Computed values

compound	space group	experiment	functional	cell volume per atom [Å^3/atom]
V$_{2}$S$_{5}$	Fdd2	-	r2SCAN	30
K2GaAlSn4	P21	-	r2SCAN	29
Li$_{18}$ZnNi$_{3}$Mn$_{4}$(CO$_{3}$)$_{8}$F$_{18}$	P3	-	r2SCAN	9
cubic Laves phase PrNi$_{2}$	-	volume = 16.10 Å³/atom (diffraction)	r2SCAN	16
Pd$_{4}$Cu$_{3}$H$_{3}$	I4mm	-	r²SCAN+rVV10	10
ZnAl2SnN4	I-4	-	r²SCANh	12
Li$_{2}$B	Cmcm	-	rev-vdW-DF2	14
Cd$_{2}$InSbTe$_{2}$	Imm2	-	r²SCAN+rVV10	35
Mg3Al2Si3O12	Ia-3d	volume = 9.40 Å³/atom (diffraction)	r2SCAN	9
ordered KHgSbTe$_{2.5}$Se$_{0.5}$	Pmn2$_{1}$	-	r²SCANh	37
Cs$_{2}$Au$_{6}$Br	P$\bar{3}$	-	optB86b-vdW	30
Sc$_{2}$SnS$_{4}$	Pnma	-	r2SCAN	22
Tl$_{2}$Pb$_{2}$ZrO$_{5}$	C2/m	-	r²SCANh	18
zincblende Ge$_{0.5}$Si$_{0.5}$	-	-	r2SCAN	21
Cu2ZnHfTe4	P-42m	-	HSE06	29
Hf$_{3}$B$_{2}$C$_{2}$	R$\bar{3}$m	-	r2SCAN	11
PtPS	Pbcn	-	rev-vdW-DF2	19
AlS	Imm2	-	r2SCAN	23
BiSbSe$_{3}$	R3m	-	r²SCAN+rVV10	28
GeSiO4	P2/c	-	r2SCAN	8
NaLaTaVO$_{6}$	Pc	-	r²SCAN+U	12
TaIrGe	F$\bar{4}$3m	-	r2SCAN	18
Cs$_{2}$AgIn$_{3}$Te$_{6}$	C2/c	-	r²SCAN+rVV10	40
Ba3SrO4	R3m	-	HSE06	20